Calculated properties

As measured, Zr2Pd (I4/mmm) has a volume of 19.87 Å³/atom (diffraction). We ran EAM (force field) on MoSi2-type Zr₂Pd [I4/mmm] and found that its atomic volume is 21.0 Å³ per atom.
We ran PBEsol on Hg₃Zn₃Se₄Te₂ [Cm] (at 1.5 GPa) and found that its atomic volume is 26.6 Å³ per atom.
As measured, unstrained CdSe (P63mc) has a volume of 28.05 Å³/atom (diffraction). We ran PET-OMat-S (machine-learned potential) on wurtzite CdSe (+2% biaxial strain in the (10-10) plane) and found that its atomic volume is 30.5 Å³ per atom.
When V₅MoSi₂ [P-4m2] is calculated with PET-MAD-S 1.6 (machine-learned potential), the atomic volume is 13.1 Å³ per atom.
We ran PET-MAD-S 1.6 (machine-learned potential) on LiAgAl₂Te₄ [I-4] and found that its atomic volume is 30.2 Å³ per atom.
We ran LAK on TiCoAl₂ [P4/mmm] and found that its atomic volume is 13.9 Å³ per atom.
When Mo₃TiV₂C₆ [P3m1] is calculated with r2SCAN+SOC, the atomic volume is 9.8 Å³ per atom.
When Cd₂SSe [I4₁/amd] (+1.5% biaxial strain in the (001) plane) is calculated with PBEsol, the atomic volume is 21.4 Å³ per atom.